First-principles data

When the (110) facet of cubic In1 Ni2 Sn1 (Fm-3m) (thickness t = 4.5 Å) is calculated with vdW-DF-C09 (remark: doubtful), the density of states within about 0.2 eV of the Fermi level is 0.543 states/eV per atom. When a neutral Te vacancy in trigonal ordered MgS0.5Te0.5 (P3m1) (pure-element reservoirs, 36-atom supercell) is calculated with r²SCAN, the formation energy is 3.1 eV. We ran PET-OMat-S (machine-learned potential) on a P substitutional on S in orthorhombic ordered Cd0.5Mg0.5S0.5Se0.5 (Pmm2) (1 in every 8 substituted) and found that its substitution energy is 2.3 eV. We ran r²SCAN on the (010) facet of orthorhombic Nb1 O4 Y1 (Imm2) (thickness t = 6.6 Å) and found that its mean distance to the nearest neighbour is 1.931 Å, its distance between the film's outermost nuclei is 5.354 Å and its shortest distance between two atoms is 1.712 Å. We ran GGA-PBEsol on monoclinic ordered Hf0.5Zr0.5O2 (P21) and found that its formation energy is -3.6 eV/atom. We ran HSE on the (100) facet of orthorhombic Ga2 S3 (Imm2) (thickness t = 9.1 Å) and found that its computed band gap is 3.1 eV. In the lab, bulk Ga2 S3 (Cc) shows a band gap of 3.2 eV. We ran PET-OMAD-S (machine-learned potential) on a two-dimensional (2D) nanosheet of ordered Sn0.75Ge0.25O (remark: doubtful: the cell and its end members may not have kept one structure) and found that its energy of mixing from SnO and GeO as such sheets is -1.340 meV/atom. When Si5C2Ge3 (I-4m2) is calculated with vdW-DF-cx, the density of states within about 0.2 eV of the Fermi level is 0.084 states/eV per atom. When rhombohedral Cu1 Ru1 (R-3m) is calculated with AM05, the computed band gap is 0.0 eV. We ran HSE06@PBE on a two-dimensional (2D) nanosheet of monoclinic ordered InTe0.5Se0.25S0.25 (Cm) (1 monolayer) (remark: doubtful) and found that its ionization potential is 5.6 eV. We ran GGA-PBE on the (111) facet of L12 Ni3Ga (thickness t = 4.1 Å) (remark: doubtful: it includes the strain energy of another functional's geometry) and found that its surface energy is 1.6 J/m2. When triclinic Ge1 N4 Si2 (P1) is calculated with r²SCAN (remark: doubtful: it includes the strain energy of another functional's geometry), the formation energy is -0.9 eV/atom. We ran HSE on rhombohedral ordered Hg0.4Zn0.6S0.8Se0.2 (R3m) and found that its computed band gap is 1.3 eV. When neutral F at an interstitial site in stishovite (SiO2) (24-atom simulation cell) is calculated with HSEsol (remark: doubtful), the computed widest gap near the Fermi level is 3.431 eV. Experimentally, undoped SiO2 (P42/mnm) has an optical gap of 8.75 eV (single crystal, 290 K, optical absorption threshold). When a Cl substitutional on N (next to 4 Hf and 2 Zr) in orthorhombic ordered Hf0.5Zr0.5N (Pmma) (1 in every 16 substituted) is calculated with GGA-PBE, the density of states within about 0.4 eV of the Fermi level is 0.271 states/eV per atom. We ran HSE06@PBE on open-framework Si (Si24) (Cmcm) and found that its computed band gap is 1.1 eV. Experiment gives it a band gap of 1.29 eV (powder, optical absorption edge).